Within r2SCAN+rVV10, TlBiP2S6 in P2_1 is found to have a volume of 24 Å³ per atom. Experiment gives it a volume of 23.81 Å³/atom (273 K, diffraction).